| Formula | Space group | Case | Method | Remark | Result | experimental value |
|---|---|---|---|---|---|---|
| monoclinic GeC3O8 | C2, no. 5 | - | SevenNet-l3i5+D3(BJ) (machine-learned potential) | - | bulk modulus 85 GPa | - |
| NaCl-type TbAs | - | (001)-plane biaxial strain: -1.5% | DFT (PBEsol) | - | density of states at the Fermi level 2.647 states/eV per atom; mean Fermi velocity 0.530 10⁵ m/s; spin polarisation near the Fermi level -94.92 %; largest spin moment on one atom 5.811 μB; energy relative to the unstrained cell 7.643 meV/atom; mean in-plane stress, positive in tension -3.298 GPa | unstrained TbAs (Fm-3m): ordered moment = 7.7 μB (powder, for Tb, neutron diffraction) |
| B4 ZnO | - | - | PET-OMAD-S (machine-learned potential) | - | volume 12 Å³ per atom | volume = 11.90 Å³/atom (298 K, diffraction) |
| cubic LuIn3 | Pm-3m, no. 221 | - | DFT (r2SCAN) | - | Poisson's ratio (Hill average) 0.306; longitudinal speed of sound in a polycrystal 3.301 km/s; transverse speed of sound in a polycrystal 1.745 km/s; elastic Debye temperature 202.1 K | Debye temperature = 151 K (single crystal, Grüneisen-Bloch fit to resistivity) |
| rhombohedral ZrWSiN | R3m, no. 160 | - | DFT (r2SCAN) | - | volume 14 Å³ per atom | - |
| tetragonal Ca2TiRuO6 | P4/mmm, no. 123 | - | rVV10 | doubtful | largest spin moment on one atom 0.384 μB | - |
| trigonal In6Sb5N | P31m, no. 157 | under biaxial strain of -3.6% in the (0001) plane, other dimensions fixed | PET-OMAD-S (machine-learned potential) | - | energy relative to the unstrained cell 30.29 meV/atom; mean in-plane stress, positive in tension -4.822 GPa | - |
| tetragonal Na3CuO3 | P42/mnm, no. 136 | - | DFT (PBEsol) | - | lattice constant a 9.164 Å; lattice constant c 4.436 Å; density 3.219 g/cm³; mean distance to the nearest neighbour 2.013 Å | - |
| tetragonal Ca2NbSnO6 | I4/m, no. 87 | - | DFT (PBEsol) | - | computed band gap 0.0 eV | - |
| In4AlSbPAs5 | Cm | - | DFT (PBEsol) | - | energy of formation -0.1 eV per atom | - |
| monoclinic BiWVO6 | C2/m, no. 12 | - | PBE+U | - | volume 14 Å³ per atom | - |
| Pt | Fm-3m | - | PW91 | - | density of states within about 0.2 eV of the Fermi level 1.783 states/eV per atom; mean Fermi velocity 4.357 10⁵ m/s | - |
| tetragonal TiSnS4 | I-4, no. 82 | - | DFT (PBEsol) | - | elastic constant C13 18.05 GPa; elastic constant C33 41.32 GPa; elastic constant C44 15.69 GPa | - |
| trigonal Ca6As3Br2Cl | P31m, no. 157 | - | vdW-DF2 | - | computed smallest direct gap 1.782 eV | - |
| trigonal WMoSe2Te2 | P3m1, no. 156 | -0.75% uniaxial deformation along [11-20] | rev-vdW-DF2 | - | mean transverse strain 0.147 % | - |
| Ga2NP | Pm | +1% biaxial strain in the (100) plane | MACE-MPA-0+D3(BJ) (machine-learned potential) | - | volume 16 Å³ per atom | - |
| SnSe | - | sheet, +2% biaxial strain in its plane | HSE03 | doubtful: the k-points may have missed a band edge, or a crossing of bands | ionization potential 4.6 eV | - |
| monoclinic GeSi9C4 | Cm, no. 8 | under biaxial strain of +1.5% in the (100) plane, other dimensions fixed | DFT (PBEsol) | - | density of states within about 0.4 eV of the Fermi level 0.134 states/eV per atom; energy relative to the unstrained cell 6.343 meV/atom; mean in-plane stress, positive in tension 4.704 GPa | - |
| α-GeS | - | - | LDA+SOC | - | hole mass (harmonic mean over directions) 0.430 m_e | hole mass = 2.44 m_e (orthorhombic layered, along c, 77 K, ARPES) |
| Hf2ZrVO8 | Pmm2 | - | WC | - | volume 11 Å³ per atom | - |
| rutile SnO2 | - | (001)-plane biaxial strain: +2% | DFT (PBE) | - | energy relative to the unstrained cell 7.355 meV/atom; mean in-plane stress, positive in tension 4.808 GPa | - |
| AgAl | Pmmn | - | DFT (PBE) | - | lowest optical phonon at the zone centre (negative if imaginary) 90.60 cm⁻¹ | - |
| MnBi2Se2Te2 | - | 2D sheet | DFT (PBE) | - | ionization potential 5.2 eV | - |
| orthorhombic TaWTi2Si4 | Pmm2, no. 25 | - | DFT (PBEsol) | - | density of states within about 0.2 eV of the Fermi level 0.447 states/eV per atom | - |
| orthorhombic FeCo2Pd | Pmmm, no. 47 | - | EAM (force field) | without LO-TO splitting | top optical phonon 279 cm⁻¹ | - |
| monoclinic In3Ga2AlP6 | C2, no. 5 | cell parameters taken from In3Ga2AlAs6 | HSEsol | - | computed band gap 1.3 eV | - |
| beta-Cu2HgI4 | I-42m, no. 121 | +2.4% axial strain along [110] at fixed cross-section | GFN1-xTB (tight binding) | - | computed band gap 3.0 eV | Cu2HgI4 (I-42m): band gap = 1.96 eV (film, optical measurement) |
| tetragonal Ba2TiSnO6 | P4/mmm, no. 123 | 5 GPa | DFT (PBE) | - | computed smallest direct gap 2.133 eV | - |
| monoclinic Hg5ZnSSe5 | Pm, no. 6 | - | DFT (PBE) | - | density 7.176 g/cm³; mean distance to the nearest neighbour 2.613 Å; lattice constant a 7.520 Å; lattice constant b 4.315 Å; lattice constant c 10.66 Å; β of the conventional cell 90.15 ° | - |
| CdHgSeTe | R3m | at 3 GPa | RPBE | - | volume 32 Å³ per atom | - |
| Ag2Ga2SeS3 | P1 | P1 order with 50% unlike pairs | MACE-MPA-0 (machine-learned potential) | - | energy relative to the C2 order 143.3 meV/atom | - |
| IrCuAl6 | P-6m2 | - | revPBE | - | energy of formation -0.3 eV per atom | - |